{"formula": "TaGe2", "sg": "I4/mmm", "xc": "r2SCAN", "shear modulus [GPa]": 134, "Young's modulus [GPa]": 316}
{"formula": "YbIr2", "sg": "Fd-3m", "xc": "r2SCAN", "density [g/cm³]": 17.40, "states at Fermi level [per eV per atom]": 2.16}
{"formula": "YHf2O5Cl", "sg": "P2_1/c", "xc": "r2SCAN+rVV10", "net magnetic moment [μB/atom]": 0.00}
{"formula": "In16Mo8O47Se", "sg": "Pm", "xc": "r2SCANh", "theoretical band gap [eV]": 1.08}
{"formula": "Zn2PtO4", "sg": "P4_122", "xc": "derived from HSE06, and from the study of doping limits (r2SCAN, against HSE06's band edges)", "span between the two doping limits [eV]": 1.43}
{"formula": "MoO3", "sg": "Pnma", "xc": "HSE06", "volume [Å³/atom]": 14.6, "lab value": "volume 12.69 Å³/atom (diffraction)"}
{"formula": "Si18S35", "sg": "P1", "xc": "r2SCAN+rVV10", "volume [Å³/atom]": 21.8}
{"formula": "SrAuAl", "sg": "P-6m2", "xc": "r2SCAN", "density [g/cm³]": 6.66, "energy above competing phases [meV/atom]": 48, "cohesive energy [eV/atom]": 3.57, "states at Fermi level [per eV per atom]": 0.58}
{"formula": "NaY2I2Cl", "sg": "I4/mmm", "xc": "r2SCAN+rVV10", "density [g/cm³]": 4.41, "energy above competing phases [meV/atom]": 120, "cohesive energy [eV/atom]": 3.71}
{"formula": "Zn2As2O7", "sg": "Fdd2", "xc": "r2SCAN", "volume [Å³/atom]": 12.2, "lab value": "Zn2As2O7 (C2/c): volume 12.13 Å³/atom (240 K, diffraction)"}
{"formula": "Lu3Cu2ZnN", "sg": "Fd-3m", "xc": "r2SCAN", "theoretical band gap [eV]": 0.00}
{"formula": "Ca10Ac5P4NI20", "sg": "P1", "xc": "HSE06", "theoretical band gap [eV]": 2.80}